First-principles data

intermetallic VPt<sub>7</sub> (I4/mmm) by r2SCAN → calculated band-gap energy 0.00 eV
PbHfSi<sub>2</sub>O<sub>7</sub> (C2) by HSE06 → calculated band-gap energy 4.94 eV
barium bismuth scandium oxide (Ba<sub>2</sub>BiScO<sub>6</sub>) (Fm-3m) by HSE06 → calculated band-gap energy 3.47 eV
Rb2LiAs (Cmcm) by r2SCAN+rVV10 → calculated band-gap energy 1.08 eV
sodium calcium niobium fluoride (Na<sub>2</sub>CaNbF<sub>8</sub>) (I-4m2) by HSE06 → calculated band-gap energy 2.11 eV
tin telluride (SnTe<sub>2</sub>) (I-42d) by HSE06 → calculated band-gap energy 0.97 eV
sillimanite (Al<sub>2</sub>SiO<sub>5</sub>) (Pnma) by GW (G0W0@r2SCAN) → calculated band-gap energy 8.69 eV [experiment: band gap = 9.1 eV (single crystal, XPS valence edge plus core-level electron energy loss onset)]
K<sub>3</sub>SbBr<sub>2</sub>F<sub>6</sub> (C2/m) by HSE06 → calculated band-gap energy 3.73 eV
BaCu2(TeO3)2Cl2 (P21) by r2SCAN+U → calculated band-gap energy 1.92 eV
intermetallic Tb<sub>4</sub>RhCd (F-43m) by r2SCAN (remark: 4f levels left out) → calculated band-gap energy 0.00 eV
CoMnP<sub>2</sub>O<sub>7</sub> (P1) by HSE06 → calculated band-gap energy 4.57 eV
LaBiOSe<sub>2</sub> (P4/nmm) by GW (G0W0@r2SCAN) → calculated band-gap energy 1.18 eV
cesium strontium zinc chloride (CsSrZnCl<sub>5</sub>) (C2/c) by HSE06 → calculated band-gap energy 6.19 eV
Sc2Ni4Ga3 (Cmce) by r2SCAN → calculated band-gap energy 0.00 eV
intermetallic CaAu<sub>3</sub> (Pmmn) by r2SCAN → calculated band-gap energy 0.00 eV
Mo3Cr3Ga2 (R32) by HSE06 → calculated band-gap energy 0.00 eV
manganese tin tungsten oxide (MnSnWO<sub>6</sub>) (P-31c) by HSE06 → calculated band-gap energy 2.86 eV
rubidium platinum hydride (Rb<sub>2</sub>PtH<sub>2</sub>) (R-3m) by HSE06 → calculated band-gap energy 3.17 eV
LaRhZnGe2 (I-4m2) by r2SCAN → calculated band-gap energy 0.00 eV
europium bismuth vanadium oxide (Eu<sub>3</sub>BiV<sub>4</sub>O<sub>16</sub>) (C222) by HSE06 → calculated band-gap energy 2.99 eV
GdDyCCl<sub>2</sub> (P3m1) by HSE06 (remark: 4f levels left out) → calculated band-gap energy 1.28 eV
Cl15 Ir1 Th6 (Im3̄m, no. 229) by HSE06 → calculated band-gap energy 1.74 eV
Cs2UF6 (P-3m1) by HSE06 → calculated band-gap energy 3.58 eV
WO2F2 (Cmcm) by HSE06 → calculated band-gap energy 4.23 eV
CaFe(NO)(CN)<sub>5</sub>·4H<sub>2</sub>O (P-1) by HSE06 → calculated band-gap energy 4.12 eV
lanthanum uranium chloride (LaUCl<sub>6</sub>) (P-6) by r2SCAN+U → calculated band-gap energy 1.86 eV
Sc<sub>4</sub>GeTe<sub>3</sub> (I4/mmm) by r2SCAN → calculated band-gap energy 0.00 eV
yttrium scandium bromide (YScBr<sub>6</sub>) (C2) by HSE06 → calculated band-gap energy 4.31 eV
intermetallic FeRuIr<sub>4</sub> (Pmmm) by HSE06 → calculated band-gap energy 0.00 eV
magnesium iridium hydride (Mg<sub>3</sub>IrH<sub>5</sub>) (C2) by HSE06 → calculated band-gap energy 0.40 eV
Tl<sub>5</sub>AsTe (P2<sub>1</sub>/m) by r2SCAN+rVV10 → calculated band-gap energy 0.00 eV
Rb2SrCdP2 (Pmc21) by HSE06 → calculated band-gap energy 1.26 eV